GeAsSe, sheet / GGA-PBEsol / ionization energy: 5.7 eV
InGaTe₂(112̄0) (space group No. 166), 4.2 Å thick film / BLYP (remark: doubtful: it includes the strain energy of another functional's geometry) / surface energy: -0.2 J/m²
Ta₂Co(101) (space group No. 140), 3.9 Å thick film / revPBE / work function: 3.5 eV
α-CsCl (space group Pm-3m), Br substituting for Cl, 1 in 16 / SevenNet-l3i5 (machine-learned potential) / substitution energy: 0.3 eV
orthorhombic platinum monosilicide(100), 5.6 Å thick film / GGA-PBE / density of states within about 0.2 eV of the Fermi level: 0.554 states/eV per atom
KO3Br (space group R3m) / r2SCAN meta-GGA / lattice constant a: 5.952 Å / lattice constant c: 8.200 Å; vs expt.: a = 6.01, c = 8.162 Å (295 K, powder X-ray diffraction)
In3Al2As2Sb3 (space group Imm2) / GGA-PBE / elastic Debye temperature: 235.9 K
Ni3Sn4 (space group C2/m), (001) surface, 5.1 Å film / GGA-PBE / density of states within about 0.2 eV of the Fermi level: 0.746 states/eV per atom
indium(II) sulfide (space group No. 160), two-dimensional structure, 1 ML / revPBE+D3(BJ) / calculated smallest direct gap: 1.959 eV; vs expt.: bulk InS (Pnnm): smallest direct gap 2.44 eV (single crystal, 300 K, optical measurements)
cubic titanium(IV) carbide(110), 9.1 Å thick film / MEAM (force field) / surface energy: 3.6 J/m²; vs expt.: TiC (Fm-3m): mean surface energy 1.19 J/m² (polycrystal)
CSi₃ (space group No. 156) / optB88-vdW / volume: 15 Å³ per atom
elemental rhodium(311), 12.5 Å thick film / MEAM (force field) / surface energy: 2.9 J/m²
GeSi₄C (space group No. 156), neutral Si-site vacancy (site 3 of 4), 24-atom supercell / GFN1-xTB (tight binding) / density of states within about 0.4 eV of the Fermi level: 0.371 states/eV per atom
CaF2-type nickel disilicide(111), 15.6 Å thick film / r2SCAN meta-GGA / work function: 4.7 eV; vs expt.: NiSi2 (Fm-3m): work function 5.03 eV
marcasite-type ruthenium diarsenide, Mn dopant on a Ru site, on 1 of 8 sublattice sites / GGA-PBE (remark: doubtful) / net spin moment of the cell: 1 μB
InAlSb₂ (space group No. 115), Te dopant on a Sb site, on 1 of 16 sublattice sites / MS2 (remark: doubtful: it includes the strain energy of another functional's geometry) / substitution energy: 0.2 eV
ZrWN₂ (space group No. 187), As dopant on a N site (next to 3 W and 2 Zr), on 1 of 16 sublattice sites / PET-OMat-S (machine-learned potential) / substitution energy: 3.6 eV
hafnium(IV) oxide(100) (space group No. 29), 10.4 Å thick film / HSE06@PBE / ionization energy: 8.4 eV
In2TeSe (space group R3m), sheet, 1 layer / DFT-LDA / calculated band gap: 1.1 eV
CsMnSb (space group No. 129) / GGA-PBEsol / lattice constant a: 4.575 Å / lattice constant c: 9.096 Å; vs expt.: a = 4.762 Å (powder, 10 K, neutron diffraction)
Bi2Sb4Te9 (space group P1), P substituting for Te (site 3 of 9), 1 in 18 / r²SCAN+D3(BJ) / calculated widest gap near the Fermi level: 0.474 eV / calculated gap between filled and empty levels: 0.000 eV
Nb (space group Im-3m), (111) surface, 6.6 Å film / PET-OMat-S (machine-learned potential) / surface energy: 2.3 J/m²; vs expt.: Nb (Im-3m): mean surface energy 2.1 J/m² (high temperature, printed temperature unit doubtful)
Hf₃Rh₃Si₂Ge (space group No. 174) / DFT-LDA / density of states within about 0.4 eV of the Fermi level: 0.582 states/eV per atom
RhPb₂(101) (space group No. 140), 6.7 Å thick film / r2SCAN meta-GGA (remark: doubtful: it includes the strain energy of another functional's geometry) / surface energy: 0.6 J/m²